First-principles data

MACE-MPA-0 (machine-learned potential) predicts that Cu2GaVS4 (I-4) has a c44 of 29.08 GPa, a Poisson's ratio (Voigt–Reuss–Hill average) of 0.365, a longitudinal sound velocity v_l (polycrystalline) of 4.896 km s⁻¹, a transverse sound velocity v_t of the polycrystalline aggregate of 2.256 km s⁻¹ and a θ_D^el of 282.6 K.
rev-vdW-DF2 predicts that Hf2S6V (R-3) (2 GPa) has a total magnetic moment per atom of 0.1 μB/atom.
HSE12s predicts that C2H4Sb4 (P21/c) has a calculated band gap E_g of 0.0 eV.
SOGGA11-X predicts that Cl2PbSSr (P2/m) (using the SrCaSCl2 cell parameters) has a calculated direct band gap of 4.593 eV.
r2SCAN gives INiO6Rb (P312) (4.5 GPa) an average electron effective mass of 2.83 m_0.
PBEsol gives B2HfZr (P4/mmm) (using the HfZrC2 cell parameters) a lowest optical phonon frequency at Γ (imaginary shown as negative) of 142.2 cm⁻¹.
PET-OMAD-S (machine-learned potential) gives V2Ir3Ag (P4/mmm) a G_VRH of 86.67 GPa, a Young's modulus (Voigt–Reuss–Hill average) of 231.5 GPa, a c11 of 405.5 GPa, a c12 of 114.3 GPa, a c13 of 191.9 GPa and a c33 of 305.4 GPa.
PBEsol gives AuO2SeTl5 (P4/mmm) a lowest optical phonon frequency at Γ (imaginary shown as negative) of -107.4 cm⁻¹.
HSE06+D3 predicts that C17H15NO4 (P1) (6 GPa) has an average volume per atom of 8 Å³ per atom. Experimentally, C17H15NO4 (P1) at ambient pressure has a volume of 10.02 Å³/atom (293 K, diffraction).
PET-OMat-S (machine-learned potential) gives GaIn3N2Sb2 (Pm) (remark: doubtful: it includes the strain energy of another functional's geometry) a formation energy of 0.1 eV per atom.
HSE06 gives Ba3O4Sn (Amm2) an average volume per atom of 20 Å³ per atom.
optB88-vdW gives MgIrRhAl (F-43m) an average volume per atom of 14 Å³ per atom.
HSE06 predicts that Al3Pt2 (P-3m1) (uniaxially strained by -1.2% along [0001]) has a density of states N(E) averaged over approximately E_F ± 0.2 eV of 0.155 states/eV per atom, a strain energy per atom of 2.003 meV per atom and a longitudinal stress in uniaxial tension (+) or compression (−) of -3.418 GPa.
r2SCAN gives Al3GaN4 (P3m1) a calculated direct band gap of 3.907 eV. As measured, Al3GaN4 (alloy, P63mc) has a band gap of 5.2 eV (film, doped, 295 K, photoluminescence).
CHGNet 0.3.0 (machine-learned potential) predicts that Cs2CrOBr5 (I4mm) has an average volume per atom of 35 Å³ per atom.
PBEsol gives CoGaRuTa (F-43m) a density of states N(E) averaged over approximately E_F ± 0.2 eV of 0.527 states/eV per atom, a mean Fermi speed of 2.799 10⁵ m/s, a spin polarisation near the Fermi level of 53.32 %, a maximum local spin moment of 0.787 Bohr magnetons, a magnetocrystalline anisotropy per atom (positive favours an easy axis over an easy plane) of 0.000 meV per atom and a magnetocrystalline anisotropy energy density (positive for an easy axis) of 0.000 MJ/m³.
BLYP gives NbIr2Al (Fm-3m) a density of states N(E) averaged over approximately E_F ± 0.2 eV of 1.462 states/eV per atom and a mean Fermi speed of 2.252 10⁵ m/s.
r2SCAN predicts that Pd6CuAl2 (Fmmm) has a compression modulus of 173 GPa.
HSE06 gives Pb4Se5Sn2Te (P3m1) (2 GPa) a calculated band gap E_g of 0.3 eV.
rev-vdW-DF2 gives Mo2STe3 (P3m1) (+2% biaxial strain in the (0001) plane) an out-of-plane strain ε_⊥ for the (0001) orientation of -0.966 %.
PBEsol+DMFT predicts that AsFeIr (P-62m) (using the FeCoAs cell parameters) has a calculated band gap E_g of 0.0 eV.
PBEsol predicts that MoPt4W (C2/m) (-0.8% equibiaxial strain in (100)) has an average volume per atom of 15 Å³ per atom.
r2SCAN predicts that FeMn3Nb4 (Pmmm) (+1.6% equibiaxial strain in (010)) has a density of states N(E) averaged over approximately E_F ± 0.2 eV of 0.532 states/eV per atom, a spin polarisation near the Fermi level of 43.12 % and a maximum local spin moment of 1.680 Bohr magnetons.
PBEsol predicts that Co5MoRuW (C2) has a density of states N(E) averaged over approximately E_F ± 0.4 eV of 0.898 states/eV per atom and an energy relative to the ordered Amm2 structure of -0.209 meV per atom.
r2SCAN gives LaCoSi2 (Cmcm) (on the lattice of LaCoGe2) a mean NN distance of 2.547 Å and a mean first-shell distance at the Si site of 2.393 Å.
TM gives Ni3AgCuIn3 (Pmm2) an average volume per atom of 15 Å³ per atom.
PBEsol predicts that Cd5Mg2O7 (Imm2) has a formation energy of -1.5 eV per atom.
PBEsol gives LaOSnSr2 (P4/mmm) a formation energy of -1.5 eV per atom.
WC gives Ni2W (I4/mmm) a density of states N(E) averaged over approximately E_F ± 0.2 eV of 0.622 states/eV per atom and a mean Fermi speed of 1.850 10⁵ m/s.
HSE06+D3 gives TeAsI (C2) a mass density of 5.483 g/cm3, a mean NN distance of 2.733 Å, a unit-cell parameter a of 13.76 Å, a unit-cell parameter b of 8.187 Å, a unit-cell edge length c of 9.736 Å and a β angle of the conventional unit cell of 133.3 deg.
HSE06 predicts that HgS2Se2Zn3 (R3m) (+2% equibiaxial strain in (0001)) has an out-of-plane strain ε_⊥ for the (0001) orientation of -1.246 %.
r²SCAN+D3(BJ) predicts that C4H2N2O4 (P21/c) (remark: without LO-TO splitting) has a top zone-centre optical mode of 3308 cm⁻¹.